1. Cu₃ZrO₄ [P2₁/c]: r²SCAN volume 12 Å³/atom
2. CoTi₂Te₅ [Cmcm]: r2SCAN+rVV10 volume 27 Å³/atom
3. LiSi2O3N [Pc]: r²SCAN volume 11 Å³/atom
4. Ti6MnGe [P21/m]: r²SCAN volume 16 Å³/atom
5. Sc₂MnAlB₂ [Cm]: r²SCAN volume 15 Å³/atom
6. LaVAl₂ [R3̄m]: r²SCAN volume 21 Å³/atom
7. VSiF₇ [C2/c]: r2SCAN+U volume 13 Å³/atom
8. FeGeTe₃ [P2₁/m]: r2SCAN+rVV10 volume 26 Å³/atom
9. Cu₅Ti₅Ta₄VO₂₅ [P2₁]: r²SCAN volume 13 Å³/atom
10. Y₃Zr₃CoSb₂ [P6̄2m]: PBEsol volume 23 Å³/atom
11. Mn₄B₃N [P6̄m2]: r²SCAN volume 8 Å³/atom
12. LiPb3MnTa4S9 [R3m]: r2SCAN+rVV10 volume 20 Å³/atom
13. K3SmSb2 [Ia-3]: r2SCAN+rVV10 volume 40 Å³/atom
14. Sc₂Te₃ (scandium(III) telluride) [P3̄1m]: r2SCAN+rVV10 volume 30 Å³/atom [experiment: Sc2Te3 (Fddd): volume 29.41 Å³/atom (298 K, diffraction)]
15. Fe₄Ru₇CuSn₄ [P4̄3m]: r²SCAN volume 15 Å³/atom
16. Zn9Be2Mn2As2Te10 [P-4m2]: r2SCAN+rVV10 volume 25 Å³/atom